DFT results

Co₃IrNb₂ (R3̄m) / SevenNet-l3i5 (machine-learned potential) / volume 13.7 Å^3/atom
inverse perovskite Sr₃GeO (Pnma) / GGA-PBEsol / volume 25.1 Å^3/atom; vs lab value: volume = 25.73 Å³/atom (diffraction)
Sn₂BaTe₃ (C2/c) / HSE06 hybrid DFT / volume 37.2 Å^3/atom
LaAg2Si2 (I4/mmm) / r2SCAN meta-GGA / volume 19.8 Å^3/atom; vs lab value: volume = 19.63 Å³/atom (diffraction)
NbZr₃Te₈ (R3̄m) / rVV10 / volume 31.3 Å^3/atom
CrMn2Ga (P4/mmm) / SevenNet-0 (machine-learned potential) (remark: doubtful: it relaxed to a cell whose proportions differ from the given one's by over 8%) / volume 12.3 Å^3/atom
Al₂Cu₂Pd₂TiZr (P4̄m2) / PET-MAD-S 1.6 (machine-learned potential) / volume 15.0 Å^3/atom
Co₈Mo (I4/mmm) / r2SCAN meta-GGA (remark: doubtful) / volume 11.3 Å^3/atom
Cu₅Au (Cmmm) / r2SCAN meta-GGA / volume 12.5 Å^3/atom
Sn₃S₂Se₄ (C2/m) / SevenNet-0+D3(BJ) (machine-learned potential) / volume 24.4 Å^3/atom
AuCaSrP (Cm) / r2SCAN meta-GGA / volume 29.5 Å^3/atom
HgBe₂CdTe₄ (I4̄2m) / r2SCAN meta-GGA / volume 28.6 Å^3/atom
CuPt₂Hf (Pmmn) / MACE-MPA-0 (machine-learned potential) / volume 15.7 Å^3/atom
SnZnBeGeP₄ (I4̄) / HSE12s / volume 19.9 Å^3/atom
In₄Ir₄CaSr (Cmmm) / DFT-LDA / volume 21.3 Å^3/atom
Fr2KCl3 (P-3m1) / PET-MAD-S 1.6 (machine-learned potential) / volume 39.8 Å^3/atom
MgBa₈ (I4/mmm) / GGA-PBEsol / volume 53.2 Å^3/atom
Al₆FeGe₂ (P6̄2m) / PET-OMat-S (machine-learned potential) / volume 16.2 Å^3/atom
Ba3Pt7Ga2 (C2/m) / MACE-MPA-0 (machine-learned potential) / volume 20.9 Å^3/atom
PdAu6 (P4/mmm) / r2SCAN meta-GGA / volume 18.5 Å^3/atom
AgScO2 (C2/m) / DFT-LDA / volume 13.1 Å^3/atom
GaAgMg₂Se₄ (I4̄2m) / PET-OMat-S (machine-learned potential) / volume 26.3 Å^3/atom
PdLa (P2₁/m) / MACE-MPA-0 (machine-learned potential) / volume 26.0 Å^3/atom
Ga₂MnMg₆ (P6̄2m) / GGA-PBEsol (remark: not the ground state) / volume 19.0 Å^3/atom
CaMgCu (P-62m) / r2SCAN meta-GGA / volume 22.7 Å^3/atom
BiAgF₄ (P4/mmm) / WC / volume 15.1 Å^3/atom
RhZrMg (P4/nmm) / r2SCAN meta-GGA / volume 18.2 Å^3/atom
Ir4SiGe (Pmn21) / HSE06 hybrid DFT / volume 13.7 Å^3/atom
LiO (P-6m2) / MACE-MPA-0+D3(BJ) (machine-learned potential) / volume 8.4 Å^3/atom; vs lab value: LiO (P63/mmc): volume = 8.37 Å³/atom (diffraction)
BaTiBi3 (P63/mmc) / r2SCAN meta-GGA / volume 32.0 Å^3/atom
In₂Hf (I4₁/amd) / SevenNet-l3i5 (machine-learned potential) / volume 22.2 Å^3/atom
AgLa₂As₂O (C2/m) / SevenNet-0 (machine-learned potential) (remark: doubtful: it relaxed to a cell whose proportions differ from the given one's by over 8%) / volume 23.2 Å^3/atom